DFT results

[r2SCAN] BeCrN₂ [P6₃mc, #186]: shear modulus = 197 GPa, Young modulus = 484 GPa
[r²SCAN+rVV10] Bi2ZnTiO6 [I4mm]: ρ_calc = 7.94 g/cm³, decomposition energy ΔEd (compound minus competing phases) = 49 meV per atom, atomisation energy per atom = 4.86 eV atom⁻¹
[r²SCAN+U] BaCoO2 [P3121]: net spin moment = 0.00 μB per atom
[a fit to the RPA's screening (on r²SCAN's bands)] 3R-indium(II) selenide: reciprocal screening length = 1.16 Å⁻¹
[r2SCAN] CuLiO₄Rb₄ [C2/m, #12]: ρ_calc = 4.68 g/cm³, decomposition energy ΔEd (compound minus competing phases) = 77 meV per atom, atomisation energy per atom = 3.18 eV atom⁻¹
[r²SCAN+D3] Mg(OH)₂·H₂O [P1, #1]: ρ_calc = 1.97 g/cm³
[r²SCAN+rVV10] gallium(II) oxide [P6₃/mmc, #194]: shear modulus = 28.9 GPa, Young modulus = 76 GPa
[PBE] Co₂Ir₃La [P6/mmm, #191]: max. atomic moment = 1.35 Bohr magnetons, magnetisation μ0M = 0.00 T, unsigned degree of spin polarisation at EF = 0.0 %, energy advantage of parallel spin alignment over the best alternative arrangement = -31 meV per magnetic atom
[r2SCAN] B₂Mn₂W [P4₂/mnm, #136]: net spin moment = 0.85 μB per atom
[r²SCAN+rVV10] rock salt americium monotelluride: bulk modulus K = 43 GPa
[the RPA on formation and cohesion (on PBEsol's orbitals)] Ca3AsN [Pm-3m]: RPA energy of formation ΔEf = -1.16 eV atom⁻¹, cohesive energy E_coh from ACFDT-RPA = 3.60 eV atom⁻¹
[r²SCAN+rVV10] Br₆K₂W [I4/m, #87]: max. atomic moment = 1.30 Bohr magnetons, magnetisation μ0M = 0.00 T
[r²SCAN+rVV10] AlCaO₄Sm [I4mm, #107] (remark: 4f moments left out): net spin moment = 0.00 μB per atom
[r2SCAN] CrHfN₂ [R3̄m, #166]: mean atomic volume = 10.2 Å³/atom
[HSE06] BaPbTe₄Tl₂ [I4̄2m, #121]: computed electronic band gap = 0.00 eV
[r2SCAN] Cu₃Pd₂Zn₂ [R3̄m, #166]: ρ_calc = 9.74 g/cm³, decomposition energy ΔEd (compound minus competing phases) = 87 meV per atom, atomisation energy per atom = 3.51 eV atom⁻¹, total DOS at the Fermi energy = 0.25 per eV per atom
[r²SCAN+rVV10] MgAu2O4 [I41/a]: ρ_calc = 9.83 g/cm³, decomposition energy ΔEd (compound minus competing phases) = -23 meV per atom, atomisation energy per atom = 3.99 eV atom⁻¹
[PBE] AlBeCrO₄ [C2/m, #12]: mean atomic volume = 8.9 Å³/atom
[r²SCAN+rVV10] orthorhombic perovskite bismuth indate [Pna2₁, #33]: mean atomic volume = 13.9 Å³/atom; vs experiment: volume 13.99 Å³/atom (diffraction)
[r²SCAN+rVV10] O₆Rb₂SnTe [P3̄1c, #163]: formation energy from the elements = -1.69 eV atom⁻¹
[r2SCAN] Li2RhPd4Al3 [R-3m], no spin: formation energy from the elements = -0.85 eV atom⁻¹
[r²SCAN+rVV10] Ge₂InLiP₄ [I4̄, #82]: net spin moment = 0.00 μB per atom
[HSE06] La4I9Br3 [Pmm2]: computed electronic band gap = 2.85 eV
[r2SCAN] Na₈PU [P4/nmm, #129]: ρ_calc = 2.13 g/cm³, decomposition energy ΔEd (compound minus competing phases) = 63 meV per atom, atomisation energy per atom = 1.95 eV atom⁻¹, total DOS at the Fermi energy = 0.52 per eV per atom